PBEsol predicts that the (010) face of Sn2PbBaS4 (space group C2/m) (8.4 Å slab) has a valence band maximum below the vacuum level of 4.04 eV.
RPBE gives the (110) face of ordered In0.5Ga0.5N (space group I-42d) (5.1 Å slab) a valence band maximum below the vacuum level of 4.87 eV.
vdW-DF-cx gives the (010) face of ordered CdS0.6Se0.4 (space group Cm) (6.4 Å slab) a valence band maximum below the vacuum level of 5.73 eV.
rSCAN gives the (11-20) surface of Al2AsP (space group P3m1) (3.9 Å film) a valence band maximum below the vacuum level of 6.13 eV.
HSE06@PBE predicts that a sheet of BiSbSeTe2 (space group Pm) (2 layers) (remark: doubtful) has a valence band maximum below the vacuum level of 4.96 eV.
In the lab, GeSe (orthorhombic layered, Pnma) shows an ionisation energy of 5.48 eV (XPS). LDA gives a sheet of α-germanium monoselenide (number of layers: 4) a valence band maximum below the vacuum level of 4.97 eV.
LDA predicts that a sheet of Janus PtSSe (1-layer-thick film) (remark: doubtful) has a valence band maximum below the vacuum level of 5.77 eV.
PBEsol gives the (010) face of lanthanum tantalate (LaTaO4) (space group Cmc2_1) (14.7 Å slab) a valence band maximum below the vacuum level of 6.32 eV.